When ZrTe2 (P-3m1, #164) is calculated with LDA+SOC, the density of states within about 0.2 eV of the Fermi level is 0.361 states/eV per atom and the mean Fermi velocity is 5.013 10⁵ m/s.
When ordered Si2.5Ge1.5C (Cm, #8) is calculated with DFT-LDA, the density of states within about 0.2 eV of the Fermi level is 0.115 states/eV per atom.
We ran DFT (PBE) on the (010) surface of HfZrSi2 (P21/m) (7.6 Å film) and found that its density of states within about 0.2 eV of the Fermi level is 0.479 states/eV per atom.
When the h-TiAl2 (010) surface (12.0 Å slab) is calculated with DFT-LDA, the density of states within about 0.2 eV of the Fermi level is 0.458 states/eV per atom.
We ran RPBE on the (11-20) surface of MoP (P-6m2) (4.8 Å film) (remark: doubtful) and found that its density of states within about 0.2 eV of the Fermi level is 0.381 states/eV per atom.
When a (110)-oriented slab of TaC (with a thickness of about 10 Å) is calculated with DFT (PBE), the density of states within about 0.2 eV of the Fermi level is 0.379 states/eV per atom.
We ran DFT (PBE) on the Hf4ZnSn (010) surface (C2/m, #12) (5.4 Å slab) and found that its density of states within about 0.2 eV of the Fermi level is 1.034 states/eV per atom.
When BiTaSe4 (Cm, #8) is calculated with PBE+D3(BJ), the density of states within about 0.2 eV of the Fermi level is 0.340 states/eV per atom.
When the AuSn2 (001) surface (I4/mmm, #139) (19.4 Å slab) is calculated with rev-vdW-DF2, the density of states within about 0.2 eV of the Fermi level is 0.402 states/eV per atom.
When the TiTaGe2Si2 (110) surface (F222, #22) (4.2 Å slab) is calculated with DFT (PBEsol), the density of states within about 0.2 eV of the Fermi level is 0.598 states/eV per atom.
We ran DFT (PBE) on a (0001)-oriented slab of Co (thickness ~10 Å, Cu replacing the outermost Co atoms) and found that its density of states within about 0.2 eV of the Fermi level is 0.809 states/eV per atom, its spin polarisation near the Fermi level is -59.11 % and its largest spin moment on one atom is 1.607 μB.
When the TiWN (11-20) surface (P3m1, #156) (7.5 Å slab) is calculated with DFT (PBEsol), the density of states within about 0.2 eV of the Fermi level is 0.669 states/eV per atom.
We ran DFT (PBE) on the TiIrSi2 (010) surface (P2_1/m, #11) (4.0 Å slab) and found that its density of states within about 0.2 eV of the Fermi level is 0.539 states/eV per atom.
When the RhAl3 (111) surface (Pm-3m, #221) (11.1 Å slab) is calculated with WC, the density of states within about 0.2 eV of the Fermi level is 0.320 states/eV per atom.
When the (010) surface of FeB-type TiSi (Pnma) (9.1 Å film) is calculated with r2SCAN meta-GGA, the density of states within about 0.2 eV of the Fermi level is 0.510 states/eV per atom.
We ran PW91 on Si2CGe (Pmn2_1, #31) and found that its density of states within about 0.2 eV of the Fermi level is 0.126 states/eV per atom.
When ZrCuSi2 (P4/nmm, #129) is calculated with RPBE, the density of states within about 0.2 eV of the Fermi level is 0.402 states/eV per atom.
When Ti3Pb (P6_3/mmc, #194) is calculated with DFT (PBEsol), the density of states within about 0.2 eV of the Fermi level is 1.107 states/eV per atom.
When Li2MgTl (Fm-3m, #225) is calculated with optB86b-vdW, the density of states within about 0.2 eV of the Fermi level is 0.306 states/eV per atom and the mean Fermi velocity is 10.14 10⁵ m/s.
We ran DFT (PBE) on Li3As (Pm-3m, #221) and found that its density of states within about 0.2 eV of the Fermi level is 0.458 states/eV per atom.
When L21 VCo2Al is calculated with DFT (PBEsol), the density of states within about 0.2 eV of the Fermi level is 0.536 states/eV per atom, the mean Fermi velocity is 2.362 10⁵ m/s, the spin polarisation near the Fermi level is 81.93 % and the largest spin moment on one atom is 0.891 μB. In experiments on it, the ordered moment is 0.92 μB (for Co).
We ran DFT (PBE) on ZrTiNbN3 (Imm2, #44) and found that its density of states within about 0.2 eV of the Fermi level is 0.397 states/eV per atom.
We ran DFT-LDA on the RuPd2NiGe2 (001) surface (P-4m2, #115) (6.4 Å slab) and found that its density of states within about 0.2 eV of the Fermi level is 1.143 states/eV per atom.
When a (110) film of ScPdSb (about 9 Å thick (on the ordered crystal's own axes), with Cd for the outermost Sb) is calculated with DFT (PBEsol), the density of states within about 0.2 eV of the Fermi level is 0.536 states/eV per atom.